DFT results

* lead(II) iodide (PbI2) (#160), hydrogen at an interstitial site: the study of a defect in DD-RSH-CAM (on r²SCAN+rVV10's structures) donor level below the CBM (DD-RSH-CAM) 1.95 eV, DD-RSH-CAM acceptor transition level of the defect relative to the valence band maximum 1.37 eV, distance of the deepest charge transition level from the closer band edge, calculated with DD-RSH-CAM 1.37 eV
* bismuth(III) phosphate (BiPO4) (#88): r2SCAN ρ 7.16 g/cc, signed distance to the hull of all other phases (positive above) 47 meV atom⁻¹, cohesive energy Ec 4.88 eV per atom [lab value: BiPO4 (P21/m): density 6.323 g/cm³]
* wurtzite zinc(II) oxide (#186): r2SCAN enthalpy of formation -1.63 eV per atom [lab value: formation enthalpy -348 kJ/mol (hexagonal, 293 K)]
* YCu2TlP2 (#164): r2SCAN ρ 6.79 g/cc, signed distance to the hull of all other phases (positive above) 26 meV atom⁻¹, cohesive energy Ec 4.13 eV per atom, DOS(EF) 0.17 per eV per atom
* LiZn2GaO4 (Pc), compare: mixture: LDA V_LDA 10.79 Å^3/atom, LDA formation energy -1.989 eV per atom
* Cs2Rb3Sc5O10 (#12): r²SCAN+rVV10 volume per atom 15.1 Å^3/atom
* KMnO4 (I-42m): r²SCAN+U magnetic moment 0.00 μB/atom
* zinc telluride (ZnTe) (#216): HSE06 volume per atom 29.1 Å^3/atom [lab value: volume 28.22 Å³/atom (diffraction)]
* ScThAsTe2 (#63), (1 3 0) face: r2SCAN r2SCAN E_ads(H2, molecular) -0.18 eV
* CaAl4 (#139): r2SCAN ρ 2.34 g/cc, signed distance to the hull of all other phases (positive above) 1 meV atom⁻¹, cohesive energy Ec 3.51 eV per atom, DOS(EF) 0.28 per eV per atom [lab value: CaAl4 (phase not stated): density 2.33 g/cm³ (X-ray density)]
* LaSm3Bi8O18 (#8): r2SCAN ρ 8.03 g/cc, signed distance to the hull of all other phases (positive above) 11 meV atom⁻¹
* LaIr3Si2 (#191): r²SCAN+rVV10 enthalpy of formation -1.00 eV per atom